Simulation summary

compound & space group & theory & atomic volume [A^3/atom] & measured \\
\hline
MgScTi(PO$_{4}$)$_{3}$ & No. 161 & r2SCAN+U & 12 & - \\
tetragonal AgInSe$_{2}$ & - & r2SCAN & 28 & volume 27.27 Å³/atom (diffraction) \\
LaPdTl & P-62m & r2SCAN & 25 & volume 24.02 Å³/atom (diffraction) \\
rhombohedral perovskite LaAlO$_{3}$ & - & r2SCAN & 11 & volume 11.05 Å³/atom (diffraction) \\
KTbZnTe$_{3}$ & No. 63 & r2SCANh & 34 & - \\
Li$_{2}$SnSeS$_{2}$ & No. 36 & HSE06+D3 & 22 & - \\
Sr$_{2}$AlNbO$_{6}$ & No. 225 & r2SCAN0 & 12 & - \\
KMgH$_{3}$ & No. 221 & r2SCAN & 13 & volume 13.04 Å³/atom (diffraction) \\